Calculated properties

PBE+D3(BJ) predicts that wurtzite SZn (space group P63mc, hexagonal) has a volume per atom of 20 A^3/atom. In the lab, SZn (P63mc) shows a volume of 19.81 Å³/atom (diffraction).
PBEsol gives Be4CdS3Se2 (space group R3m, rhombohedral) a volume per atom of 17 A^3/atom.
PBE gives Fe4MnV (space group P-6m2, hexagonal) (remark: doubtful) a volume per atom of 12 A^3/atom.
CHGNet 0.3.0 (machine-learned potential) predicts that Se4TiZr (space group P4/nbm, tetragonal) has a volume per atom of 24 A^3/atom. As measured, Se4TiZr (P2/m) has a volume of 23.13 Å³/atom (diffraction).
MEAM (force field) gives fcc Pd a volume per atom of 15 A^3/atom. Experimentally, Pd (Fm-3m) has a volume of 14.75 Å³/atom (diffraction).
GFN1-xTB (tight binding) gives HfN4TiV2 (space group P2/m, monoclinic) (remark: doubtful: it relaxed to a cell whose proportions differ from the given one's by over 8%) a volume per atom of 9 A^3/atom.
PBE predicts that InLiMn2Te4 (space group I-42m, tetragonal) has a volume per atom of 32 A^3/atom.
r2SCAN gives Cd2HgTe3 (space group I-4m2, tetragonal) ((001) plane strained biaxially by -0.8%) a volume per atom of 35 A^3/atom.
PBE gives Cd4S3Se (space group Pm, monoclinic) a volume per atom of 27 A^3/atom.
SevenNet-0 (machine-learned potential) predicts that Zn2GaAl3O8 (space group Cm) (+2.4% biaxial strain in the (100) plane) has a volume per atom of 11 A^3/atom.
LDA predicts that InNaO (space group P4/mmm, tetragonal) has a volume per atom of 16 A^3/atom.
rVV10 predicts that Mo2SeTe3 (space group P3m1, trigonal) (uniaxially strained by +2% along [0001]) has a volume per atom of 26 A^3/atom.